Simulation summary

At the PBEsol level, Fe2Co6NiSi3 (space group I4/mmm) (+2% uniaxial strain along [100], other dimensions held) shows a density of states within about 0.4 eV of the Fermi level of 0.894 states/eV per atom, a spin polarisation near the Fermi level of -45.28 %, a largest spin moment on one atom of 2.725 μB and a uniaxial stress, positive in tension of 7.381 GPa.
According to r2SCAN+SOC, SbB7N8 (space group P-6m2) has a density of states within about 0.4 eV of the Fermi level of 0.107 states/eV per atom.
According to PBEsol, Hf8Si7Ge (space group Fmmm) (on the lattice of Ti8Si7Ge) has a density of states within about 0.4 eV of the Fermi level of 0.365 states/eV per atom.
According to r2SCAN, HfZrN2 (space group C2/m) (C2/m order) has a density of states within about 0.4 eV of the Fermi level of 0.301 states/eV per atom and an energy relative to the C2 order of -0.007 meV/atom.
At the PBE level, W2Ti2STe7 (space group Cm) shows a density of states within about 0.4 eV of the Fermi level of 0.711 states/eV per atom.
According to PW91, Bi2Se (space group P-3m1) (+1.2% biaxial strain in the (10-10) plane) has a density of states within about 0.4 eV of the Fermi level of 0.424 states/eV per atom.
According to PBE, CuMnSb (space group I-4m2) has a density of states within about 0.4 eV of the Fermi level of 0.391 states/eV per atom and a largest spin moment on one atom of 3.737 μB. When CuMnSb (cubic half-Heusler, F-43m) is measured, the ordered moment is 3.95 μB (for Mn).
According to PBE, W2CrO9 (space group Cmmm) (on the lattice of W2MoO9) (remark: doubtful) has a density of states within about 0.4 eV of the Fermi level of 0.279 states/eV per atom.